First-principles data

Compound  Space group  System  Theory  Remark  Result  experiment
Ta₂AgCu  P4mm, No. 99  -  TM  doubtful: the cell isn't fully relaxed  average DOS within approximately ±0.2 eV of the Fermi level 0.898 states/eV per atom; average vF 3.578 10⁵ m/s  -
ZrPtAl  P63/mmc  -  PBEsol  -  ΔEf -0.98 eV per atom  -
BaRhSiGe₂  Fmm2, No. 42  -  LAK  -  average DOS within approximately ±0.4 eV of the Fermi level 0.413 states/eV per atom  -
MgV2O6  C2/m  -3.6% uniaxial strain along [100], other dimensions held  PBEsol  doubtful: a label or description may not fit the structure that was computed; without LO-TO splitting  highest-frequency Γ mode without LO–TO splitting 1004 cm^-1  unstrained MgV2O6 (monoclinic brannerite-type, C2/m): highest zone-centre phonon 922 cm⁻¹ (powder, 300 K, Raman)
CSi₇  Pm, No. 6  -  GFN1-xTB (tight binding)  -  average DOS within approximately ±0.2 eV of the Fermi level 0.051 states/eV per atom  -
Ti₃MoSi₂  P-3m1, No. 164  -  PBEsol  -  lowest zone-centre optic mode frequency (negative when imaginary) 145.6 cm^-1; basal-plane resistivity due to electron-phonon scattering at 300 K 73.92 μΩ cm; phonon-induced electrical resistivity in the c direction at 300 K 47.94 μΩ cm; electron-phonon mass enhancement parameter λ 0.644; average distance an electron travels between collisions at 300 K 2.348 nm  -
HfLi₃CuZn  R3m, No. 160  -  PBEsol  -  mean atomic volume 14.2 Å³ per atom  -
Sc₃ZnIn₃Si₂  P-62m, No. 189  -  BEEF-vdW  -  mean atomic volume 20.1 Å³ per atom  -
Sr2Ca2Zn2Bi3As  Cm  -  PBEsol  -  ΔEf -0.78 eV per atom  -
Sn₄As₇N  R3, No. 146  -  r2SCAN  -  average DOS within approximately ±0.4 eV of the Fermi level 0.305 states/eV per atom  -
Mg₆Cu₂Pd  P-3m1, No. 164  -  r2SCAN  -  average DOS within approximately ±0.2 eV of the Fermi level 0.292 states/eV per atom  -
1T-Li₂NiO₂  -  -  BLYP  -  mean atomic volume 8.8 Å³ per atom  Li2NiO2 (Immm): volume 9.39 Å³/atom (diffraction)
Ni2SiO4  Fd-3m  -  PBEsol+SOC  -  largest single-site spin moment (m_max) 1.552 μ_B; maximum absolute m_orb over all atomic sites 0.142 μ_B  Ni2SiO4 (Pnma): ordered moment 2.08 μB (for Ni, 2 K, neutron powder diffraction)
Fe₂AlSi₂  P-3m1, No. 164  -  PBEsol  -  elastic stiffness c33 458.7 GPa; elastic stiffness c44 58.21 GPa; VRH Poisson's ratio 0.298; longitudinal wave speed cL in a polycrystal 7.676 km/s; aggregate shear-wave velocity VS 4.120 km/s; Debye temperature (elastic) 594.8 K  -
CdY₂Ag  P4/mmm, No. 123  +2.4% biaxial strain in the (001) plane, other dimensions held  MACE-MPA-0 (machine-learned potential)  without LO-TO splitting  highest-frequency Γ mode without LO–TO splitting 114 cm^-1  -
Mg4STe3  P3m1  -  PBEsol  -  lowest zone-centre optic mode frequency (negative when imaginary) 28.54 cm^-1; ε∞ (isotropic average) 5.369; zero-frequency electronic refractive index (directional average) 2.317  -
BaPdSn₃  Fmm2, No. 42  -  r2SCAN  -  mean atomic volume 27.3 Å³ per atom  -
SrFe₂C₂  I4/mmm, No. 139  -  r2SCAN  -  ΔEf 0.03 eV per atom  -
Hf₂GaN  P6₃/mmc, No. 194  -  r2SCAN  -  ΔEf -1.22 eV per atom  -
HfMoZn₄  F-43m, No. 216  -  rMS-RPBEl  -  average DOS within approximately ±0.2 eV of the Fermi level 0.488 states/eV per atom  -
YAuIn₅  P4/mmm, No. 123  -  PET-OMAD-S (machine-learned potential)  -  elastic stiffness c44 13.60 GPa; VRH Poisson's ratio 0.393; longitudinal wave speed cL in a polycrystal 3.087 km/s; aggregate shear-wave velocity VS 1.298 km/s; Debye temperature (elastic) 152.0 K  -
AgInSn₂  P4/mmm, No. 123  -  PET-OMat-S (machine-learned potential)  -  ΔEf 0.00 eV per atom  -
ordered AlAs₀.₂₅Sb₀.₇₅  Amm2, No. 38  -  optB86b-vdW  -  mean atomic volume 28.1 Å³ per atom  -
LuTaN₂O  Pmc2₁, No. 26  -  DD-RSH-CAM  -  computed electronic band gap 2.75 eV  -